## cubic CaFeO3 (Pm-3m), on the lattice of SrFeO3
rSCAN results
total magnetic moment per atom: 0.8 μ_B/atom

## Hf<sub>2</sub>S (P6<sub>3</sub>/mmc), under uniaxial strain of -1.2% in the [11-20] direction
optPBE-vdW results
lowest zone-center optical phonon frequency (negative if imaginary): 75.09 cm⁻¹

## W<sub>4</sub>Se<sub>3</sub>STe<sub>4</sub> (Cm)
r2SCAN+D3(BJ) results
directionally averaged hole effective mass (harmonic mean): 1.146 m_e
highest phonon frequency at q = 0 for the cell used in the calculation: 365.5 cm⁻¹
formation energy referenced to the Pm phases of WSeTe and WSTe: 2.239 meV per atom

## ZnSiPBi (I2<sub>1</sub>2<sub>1</sub>2<sub>1</sub>)
PBEsol results
lowest zone-center optical phonon frequency (negative if imaginary): 48.44 cm⁻¹

## SrAgSi (P6<sub>3</sub>/mmc)
PBEsol results
theoretical electronic band gap: 0.0 eV

## MnFeSe2 (P-4m2)
rVV10+SOC results
remark: doubtful: the run may have ended in a false, metastable or unconverged electronic or spin state
electronic density of states near the Fermi level (within about 0.2 eV): 0.723 states/eV per atom
largest local magnetic moment (spin contribution): 1.906 μ_B

## Ga<sub>2</sub>Al<sub>5</sub>P<sub>4</sub>Sb<sub>3</sub> (R3m)
r2SCAN results
theoretical electronic band gap: 0.2 eV

## L12 TiIr<sub>3</sub>, biaxial ε<sub>∥</sub> = -2%, (111) plane
HSE06 results
volume per atom: 14 Å³ per atom
experiment: unstrained TiIr3 (Pm-3m): volume = 14.21 Å³/atom (diffraction)